Computed values

PbSnTe₂ (R3m, rhombohedral) by r²SCAN and r²SCAN+rVV10 => optical permittivity ε_opt 19.9, ε_ionic 19.4, n 4.46, optical birefringence 0.381, below-gap reflectance 0.402, electronic polarisability 28.2 Å³ per formula unit [experimental value: Pb0.50Sn0.50Te (alloy, Fm-3m): electronic permittivity 39.3 (4.5e+20 carriers per cm³, 300 K, p-type, infrared reflectivity)]
Pb₇Br₂F₁₂ (P-6, hexagonal) by HSE06 => optical permittivity ε_opt 3.71, n 1.93, optical birefringence 0.056, below-gap reflectance 0.100, electronic polarisability 42.2 Å³ per formula unit
BaCe₂ZnS₅ (I4/mcm, tetragonal) by r²SCAN and HSE06 => optical permittivity ε_opt 6.10, ε_ionic 14.7, n 2.47, optical birefringence 0.052, below-gap reflectance 0.179, electronic polarisability 32.2 Å³ per formula unit
Mg5CoO6 (C2/m) by HSE06 => optical permittivity ε_opt 3.24, n 1.80, optical birefringence 0.003, below-gap reflectance 0.082, electronic polarisability 11.5 Å³ per formula unit
LiIn(CN₂)₂ (Pbcn, orthorhombic) by HSE06 => optical permittivity ε_opt 3.64, n 1.91, optical birefringence 0.562, below-gap reflectance 0.097, electronic polarisability 10.6 Å³ per formula unit
InGa2AlO6 (C2/c) by r2SCAN => optical permittivity ε_opt 3.65, ε_ionic 6.69, n 1.91, optical birefringence 0.046, below-gap reflectance 0.098, electronic polarisability 12.3 Å³ per formula unit
MgZnO2 (P3m1) by r2SCAN => optical permittivity ε_opt 3.44, ε_ionic 3.73, n 1.85, optical birefringence 0.009, below-gap reflectance 0.090, electronic polarisability 5.05 Å³ per formula unit
RbAgO (I4/mmm, tetragonal) by HSE06 => optical permittivity ε_opt 3.28, n 1.81, optical birefringence 0.178, below-gap reflectance 0.083, electronic polarisability 7.54 Å³ per formula unit
Al2Ge2O7 (C2/c) by HSE06 => optical permittivity ε_opt 2.88, n 1.70, optical birefringence 0.021, below-gap reflectance 0.067, electronic polarisability 11.6 Å³ per formula unit
PbC₁₂N₄H₁₀Cl₂ (P-1, triclinic) by HSE06 => optical permittivity ε_opt 3.27, n 1.81, optical birefringence 0.511, below-gap reflectance 0.083, electronic polarisability 37.2 Å³ per formula unit
KO3 (I4/mcm) by r²SCAN and HSE06 => optical permittivity ε_opt 2.24, ε_ionic 2.47, n 1.50, optical birefringence 0.198, below-gap reflectance 0.039, electronic polarisability 4.57 Å³ per formula unit
Ta₂O₅ (Pbam, orthorhombic) by HSE06 => optical permittivity ε_opt 3.42, n 1.85, optical birefringence 0.180, below-gap reflectance 0.089, electronic polarisability 12.9 Å³ per formula unit [experimental value: Ta2O5 (phase not stated): electronic permittivity 4.84 (from refractive index squared), refractive index 2.27 (at 488 nm)]
GaAl2N3 (Cc) by HSE06 => optical permittivity ε_opt 4.50, n 2.12, optical birefringence 0.002, below-gap reflectance 0.129, electronic polarisability 8.28 Å³ per formula unit [experimental value: GaAl2N3 (alloy, P63mc): refractive index 2.174 (film, in the basal plane, prism coupling at 632.8 nm)]
Li₂CrCl₄ (C2/m, monoclinic) by HSE06 => optical permittivity ε_opt 2.96, n 1.72, optical birefringence 0.065, below-gap reflectance 0.070, electronic polarisability 13.1 Å³ per formula unit
TaMo₂O₈ (Cm, monoclinic) by r²SCAN+U and HSE06 => optical permittivity ε_opt 4.09, ε_ionic 9.07, n 2.02, optical birefringence 0.213, below-gap reflectance 0.114, electronic polarisability 21.4 Å³ per formula unit
Zn₂ScAsO₆ (C2/c, monoclinic) by HSE06 => optical permittivity ε_opt 3.76, n 1.94, optical birefringence 0.114, below-gap reflectance 0.102, electronic polarisability 12.6 Å³ per formula unit
Na2NbF6 (P42/mnm) by r²SCAN and HSE06 (remark: has imaginary modes) => optical permittivity ε_opt 1.99, n 1.41, optical birefringence 0.016, below-gap reflectance 0.029, electronic polarisability 7.58 Å³ per formula unit, largest ωLO among the polar modes 617 1/cm
Sr3MgIrO6 (R-3c) by PBEsol+U => optical permittivity ε_opt 6.41, ε_ionic 8.21, n 2.53, optical birefringence 0.559, below-gap reflectance 0.188, electronic polarisability 22.5 Å³ per formula unit
BaLaAuSeS₂ (Cmcm, orthorhombic) by r²SCAN and r²SCAN+rVV10 => optical permittivity ε_opt 6.47, ε_ionic 10.0, n 2.54, optical birefringence 0.213, below-gap reflectance 0.190, electronic polarisability 24.9 Å³ per formula unit
Sr3AgSbO6 (R-3c) by r2SCAN => optical permittivity ε_opt 3.77, ε_ionic 9.82, n 1.94, optical birefringence 0.089, below-gap reflectance 0.103, electronic polarisability 18.7 Å³ per formula unit
BaMgO₂ (P4/nmm, tetragonal) by HSE06 => optical permittivity ε_opt 3.55, n 1.88, optical birefringence 0.043, below-gap reflectance 0.094, electronic polarisability 6.62 Å³ per formula unit
Ag₃F₈ (P2₁/c, monoclinic) by HSE06 => optical permittivity ε_opt 3.43, n 1.85, optical birefringence 0.476, below-gap reflectance 0.089, electronic polarisability 16.0 Å³ per formula unit
Nb₂Rh₂InSb (I-42d, tetragonal) by r2SCAN => optical permittivity ε_opt 22.6, ε_ionic 9.92, n 4.76, optical birefringence 0.058, below-gap reflectance 0.426, electronic polarisability 24.6 Å³ per formula unit
La₂MgMoO₆ (P-1, triclinic) by HSE06 => optical permittivity ε_opt 4.62, n 2.15, optical birefringence 0.064, below-gap reflectance 0.133, electronic polarisability 16.6 Å³ per formula unit